First-principles data

Within HSE, Cs5Eu2F13 (space group C2/m, #12) is found to have a computed direct band gap of 0.62 eV.

Within HSE, Ba2SeF2 (space group Fddd) is found to have a computed direct band gap of 3.74 eV and a computed band gap with SOC of 3.61 eV.

MoO(P2O7) (space group Pnma, #62) was studied in r²SCAN, where its computed direct band gap equals 1.30 eV.

Within r²SCAN, NaBa2Cu3O6 (space group Fmmm, #69) is found to have a computed direct band gap of 0.48 eV.

Within HSE, Cs2NaNbF6 (space group Fm-3m, #225) is found to have a computed direct band gap of 2.31 eV.

Within HSE, CuZrF6·4H2O (space group P21/c) is found to have a computed direct band gap of 4.98 eV.

Within GW (G0W0@HSE06), 4H-Ge is found to have a computed direct band gap of 0.71 eV, a quasiparticle weight at the valence band maximum of 0.78 and a spectral weight of the quasiparticle peak at the CBM of 0.79.

C24H26N2O2Si2 (space group P-1) was studied in HSE, where its computed direct band gap equals 3.36 eV and its computed band gap with SOC equals 3.15 eV.

Within HSE, Ba3P2S8 (space group P-3m1, #164) is found to have a computed direct band gap of 2.99 eV and a computed band gap with SOC of 2.99 eV.

Within HSE, C6H4CaN2O5 (space group P2_1/c, #14) is found to have a computed direct band gap of 4.15 eV and a computed band gap with SOC of 4.15 eV.

Na8As2Te (space group Immm) was studied in HSE, where its computed direct band gap equals 1.02 eV, its computed band gap with SOC equals 0.96 eV and its computed lowest direct energy gap with spin–orbit effects equals 0.98 eV.

Within HSE, SrZr4(AsO4)6 (space group R-3, #148) is found to have a computed direct band gap of 6.42 eV and a computed band gap with SOC of 6.41 eV.

Within HSE, Si2TeSe3 (space group Cm, #8) is found to have a computed direct band gap of 2.21 eV, a computed band gap with SOC of 2.06 eV and a computed lowest direct energy gap with spin–orbit effects of 2.21 eV.

Within HSE, Y2CuO4 (space group I4/mmm, #139) is found to have a computed direct band gap of 3.22 eV.

Within HSE, NaLi3Np2Se6 (space group C2/m, #12) is found to have a computed direct band gap of 1.60 eV.

Within HSE, Ba2OF2 (space group Ibam) is found to have a computed direct band gap of 4.83 eV and a computed band gap with SOC of 4.83 eV.

C6H9Cl3N2O5Sn (space group P-1, #2) was studied in HSE, where its computed direct band gap equals 4.08 eV, its computed band gap with SOC equals 4.08 eV and its computed lowest direct energy gap with spin–orbit effects equals 4.08 eV.

Within HSE, ScInSe2 (space group R-3m, #166) is found to have a computed direct band gap of 1.45 eV and a computed band gap with SOC of 0.46 eV.

Within HSE, Tb2Co(SO4)2(TeO3)2 (space group P-1, #2) (remark: 4f levels left out) is found to have a computed direct band gap of 4.80 eV and a computed band gap with SOC of 4.72 eV.

Within HSE, Pb2YUS6 (space group R3) is found to have a computed direct band gap of 2.35 eV.

In the lab, In3AlP4 (alloy, P63mc) shows a band gap of 2.05 eV (nanostructure, 300 K, cathodoluminescence). In3AlP4 (space group P-43m) was studied in HSE, where its computed direct band gap equals 2.01 eV and its computed band gap with SOC equals 1.98 eV.

Within HSE, SrHgI2 (space group R-3m) is found to have a computed direct band gap of 3.99 eV, a computed band gap with SOC of 3.82 eV and a computed lowest direct energy gap with spin–orbit effects of 3.88 eV.

Sr2InAlO5 (space group Cmc21) was studied in HSE, where its computed direct band gap equals 4.43 eV and its computed band gap with SOC equals 4.43 eV.

Ba2CaCu2CdO6 (space group P4/mmm, #123) was studied in r²SCAN, where its computed direct band gap equals 0.81 eV.